compound; space group; case; method; result; lab value
W2InAgO8; P2/c; (001)-plane biaxial strain: -2.4%; r2SCAN; "a 10.02 angstrom; b-axis length 5.704 angstrom; cell parameter along the c axis 5.161 angstrom; calculated density 8.094 g cm⁻³; average nearest-neighbor distance 1.903 angstrom; minimum distance from W to its nearest neighbors 1.743 angstrom"; W2InAgO8 (P2/c): a = 10.44, b = 5.87, c = 5.07 Å (crystal structure determination, on the paper's own axes)
SnGeSe4; I-4; -0.75% biaxial strain in the (001) plane; PBE; "a 6.145 angstrom; cell parameter along the c axis 10.10 angstrom; calculated density 4.416 g cm⁻³; average nearest-neighbor distance 2.426 angstrom; minimum distance from Sn to its nearest neighbors 2.587 angstrom; longest Sn–X distance (X = first-shell neighbor) 2.587 angstrom"; -
MnB2; P6/mmm; 5 GPa; PBEsol; "a 2.973 angstrom; cell parameter along the c axis 2.853 angstrom; calculated density 5.820 g cm⁻³; average nearest-neighbor distance 1.888 angstrom; minimum distance from B to its nearest neighbors 1.717 angstrom; longest B–X distance (X = first-shell neighbor) 1.717 angstrom"; "MnB2 (P6/mmm) at ambient pressure: density 5.37 g/cm³ (X-ray density); MnB2 (hexagonal, P6/mmm) at ambient pressure: a = 3.009, c = 3.037 Å"
delta-HfN; -; -; PBE; "a 4.542 angstrom; calculated density 13.64 g cm⁻³; average nearest-neighbor distance 2.271 angstrom"; a = 4.518 Å (fcc), density 14 g/cm³
GaYBa2S5; Cmc2_1; (010)-plane biaxial strain: -1%; PBEsol; "a 3.963 angstrom; b-axis length 18.13 angstrom; cell parameter along the c axis 12.64 angstrom; calculated density 4.343 g cm⁻³; average nearest-neighbor distance 2.577 angstrom; minimum distance from S to its nearest neighbors 2.223 angstrom"; -
ZrGeSi2O8; P3; 4 GPa; r2SCAN; "a 4.995 angstrom; cell parameter along the c axis 9.258 angstrom; calculated density 2.889 g cm⁻³; average nearest-neighbor distance 1.645 angstrom; minimum distance from Zr to its nearest neighbors 1.945 angstrom; longest Zr–X distance (X = first-shell neighbor) 1.945 angstrom"; -
Mo2W3; C2/m; (010)-plane biaxial strain: +2%; PBE; "a 13.37 angstrom; b-axis length 4.413 angstrom; cell parameter along the c axis 2.807 angstrom; calculated density 15.06 g cm⁻³; average nearest-neighbor distance 2.737 angstrom; minimum distance from Mo to its nearest neighbors 2.737 angstrom"; -
In3Au2Sb; R3m; (0001)-plane biaxial strain: +2%; PBEsol; "a 4.727 angstrom; cell parameter along the c axis 22.58 angstrom; calculated density 9.807 g cm⁻³; average nearest-neighbor distance 2.822 angstrom; minimum distance from Au to its nearest neighbors 2.786 angstrom; longest Au–X distance (X = first-shell neighbor) 2.926 angstrom"; -
Co2NF; R3m; -; PBEsol; "a 2.967 angstrom; cell parameter along the c axis 16.95 angstrom; calculated density 5.817 g cm⁻³; average nearest-neighbor distance 1.847 angstrom"; -
GeSi3; R3m; -1.2% uniaxial strain along [0001]; PBEsol; "a 3.889 angstrom; cell parameter along the c axis 75.07 angstrom; calculated density 3.179 g cm⁻³; average nearest-neighbor distance 2.350 angstrom; minimum distance from Si to its nearest neighbors 2.328 angstrom; longest Si–X distance (X = first-shell neighbor) 2.386 angstrom"; -
WCa3O6; R-3; -; PBEsol; "a 9.335 angstrom; cell parameter along the c axis 10.95 angstrom; calculated density 4.824 g cm⁻³; average nearest-neighbor distance 2.040 angstrom; minimum distance from O to its nearest neighbors 1.932 angstrom; longest O–X distance (X = first-shell neighbor) 1.939 angstrom"; -
SnSi4Ge5; I-4m2; +0.5% [110] uniaxial strain; PBEsol; "a 4.001 angstrom; cell parameter along the c axis 28.22 angstrom; calculated density 4.368 g cm⁻³; average nearest-neighbor distance 2.431 angstrom; minimum distance from Sn to its nearest neighbors 2.583 angstrom; longest Sn–X distance (X = first-shell neighbor) 2.583 angstrom"; -